Calculations on orthorhombic HfSnO4 [P2_12_12] with r2SCAN yield a max. principal κ_L (300 K, BTE, r2SCAN) of 14.88 W/mK.

Calculations on γ-glycine (C2H5O2N) [P3_1] with r2SCAN+rVV10 yield a volume per atom of 7.5 Å³/atom. Experimentally, it has a volume of 7.84 Å³/atom (295 K, diffraction).

Calculations on monoclinic ZnWO4 [P2/c] with r2SCAN yield a shear modulus G of 55 GPa and a Young modulus of 149 GPa.

With Boltzmann equation in PET-MAD, on a structure that the potential relaxed and DFT didn't, we obtain for tetragonal MgBeSe2 [I-42d] (temperature: 300) a proportion of lattice thermal conductivity due to interband phonon tunnelling at 300 K (Boltzmann transport, machine-learned interatomic potential) of 0.80 %, a fractional four-phonon scattering rate Γ_4/Γ_tot of heat-carrying phonons at 300 K from the Boltzmann transport equation (BTE) using an ML interatomic potential of 8.2 %, a phonon mean free path at 50% cumulative lattice thermal conductivity at 300 K (BTE, machine-learning potential) of 110.9 nm, an a-axis lattice thermal conductivity at 300 K (BTE, machine-learned potential) of 20.94 W/mK, a BTE-calculated LTC along the b axis at 300 K using a machine-learning force field (MLFF) of 20.94 W/mK and a c-axis κ_lat at 300 K from Boltzmann transport with a machine-learned force field of 18.34 W/mK.

With Boltzmann equation in the hybrid HSE06, we obtain for wurtzite AlN [P63mc] (temperature: 300) an orientationally averaged κ_ph at T = 300 K from the BTE with HSE06 force constants of 333.16 W/mK, a lattice thermal conductivity along the least conductive direction at 300 K (BTE, HSE06) of 312.13 W/mK, a ratio of maximum to minimum directional lattice thermal conductivity at 300 K from the Boltzmann transport equation with HSE06 of 1.10, a mean relative phonon linewidth at 300 K (BTE, HSE06) of 0.20 % and a coherence fraction κ_C/κ_L at 300 K (HSE06, BTE) of 0.00 %. In the lab, it shows a thermal conductivity of 170 W/(m K) (packaging ceramic).

With HSE06+D3, we obtain for Bi4As2S3 [P-3m1] a net magnetic moment μ of 0.00 μB/atom.

Calculations on triclinic PdPt3Th2Se8 [P-1] with Meep, on r2SCAN+rVV10 with the gap of HSE06 yield a wire grid polarizer contrast ratio at 248 nm of 46.4 dB and a wire-grid transmission for the passed polarisation at 248 nm of 41 %.

With HSE06, we obtain for orthorhombic Li2BeSi5 [P2_12_12_1] a calculated bandgap energy of 0.48 eV.

Calculations on cubic Ti2WZn [Fm-3m] with r2SCAN yield a crystallographic density D_x of 9.21 g/cm^3, an energy above the convex hull of competing phases of 81 meV per atom, a cohesive energy of 4.78 eV/atom and a DOS(E_F) of 0.94 per eV per atom.

With r2SCAN's bands fitted to HSE06's (with spin-orbit coupling), we obtain for InGaAs2 [I-42d] (temperature: 300, bands: hse06, carriers: holes, doping: 19) a band gap used in the calculation (HSE06 with spin-orbit coupling) of 0.80 eV.

With r2SCAN, we obtain for rhombohedral Mg2Zn2GaAsSe4 [R3m] a net magnetic moment μ of 0.00 μB/atom.

With r2SCAN, we obtain for L21 Ni2ZrAl a logarithmic average phonon frequency ω_log in r2SCAN of 8.7 meV, an intrinsic London penetration depth calculated with r²SCAN of 62 nm, a clean-limit coherence length (r2SCAN) of 37 nm, a r2SCAN superconducting gap anisotropy on the Fermi surface of 43 % and a λ_ep⟨(ħω)²⟩ with the r²SCAN functional of 159 meV².

Calculations on orthorhombic PbYAlTe4 [Pnma] (temperature: 300) with Boltzmann equation in PET-MAD, on a structure that the potential relaxed and DFT didn't yield a mean LTC at 300 K (phonon Boltzmann equation, machine-learned force field) of 0.83 W/mK, a largest eigenvalue of the κ_l tensor at 300 K (MLIP + BTE) of 0.99 W/mK, a lattice contribution to the thermal conductivity at 300 K, minimized over direction (Boltzmann equation, ML interatomic potential) of 0.60 W/mK, a MLIP-based Boltzmann-transport lattice thermal conductivity anisotropy (highest/lowest direction) at 300 K of 1.64, a mean lattice contribution to the thermal conductivity at 300 K with all elements monoisotopic (Boltzmann equation, machine-learnt potential) of 0.83 W/mK and a MLIP-predicted mean relative line width of the phonon modes at 300 K from the Peierls-Boltzmann equation of 2.43 %.

With r2SCAN, we obtain for tetragonal Pb2HfTiO6 [P4mm] an E_form of -2.65 eV/atom.

With r2SCAN, we obtain for tetragonal Nb17V6Tc8O16 [P4/mmm] a net magnetic moment μ of 0.00 μB/atom.

Calculations on spinel Ag2MoO4 with HSE06 yield an E_form of -1.18 eV/atom. In the lab, it shows a formation enthalpy of -840.9 kJ/mol.

Calculations on orthorhombic LaTa3O9 [Pnma] with HSE06 yield a calculated bandgap energy of 4.35 eV. When LaTa3O9 (perovskite) is measured, the band gap is 3.87 eV.

With r2SCAN, we obtain for monoclinic Ag2CdGeTe4 [Pc] a crystallographic density D_x of 5.86 g/cm^3, an energy above the convex hull of competing phases of -6 meV per atom and a cohesive energy of 2.69 eV/atom.

Calculations on monoclinic Ba3Ru2O10 [Cm] with r2SCAN (remark: without scattering by spins) yield a κ_lat along the a axis at 300 K from the phonon Boltzmann equation in r2SCAN of 0.66 W/mK, a BTE-calculated b-direction phonon thermal conductivity κ_ph at 300 K in r2SCAN of 0.58 W/mK, a lattice thermal conductivity along the c axis at 300 K (BTE, r2SCAN) of 0.62 W/mK, an isotropic average of the lattice thermal conductivity tensor at 300 K without isotopic disorder (phonon Boltzmann equation, r2SCAN meta-GGA) of 0.62 W/mK and a max. principal κ_L (300 K, BTE, r2SCAN) of 0.66 W/mK.

With PBEsol, we obtain for tetragonal Mo3Si4 [I4/mmm] a volume per atom of 13.6 Å³/atom.

With r2SCAN+rVV10, we obtain for rhombohedral In3Al2BiSb4 [R3m] a bulk modulus of 48 GPa.

With HSE06, with r2SCAN's spin-orbit correction, we obtain for scheelite-type NaIO4 [I41/a] (wavelength: 248, thickness: 2000, diameter: 80, bias: 5, gap: HSE06, bands: semilocal) a calculated energy gap of the photodiode's absorbing layer of 3.87 eV.

Calculations on Ba4Hf3TaO12 [Im-3m] with r2SCAN yield a shear modulus G of 98 GPa and a Young modulus of 249 GPa.

Calculations on orthorhombic NiBeSi [Pnma] with r2SCAN yield a shear modulus G of 97.3 GPa and a Young modulus of 247 GPa.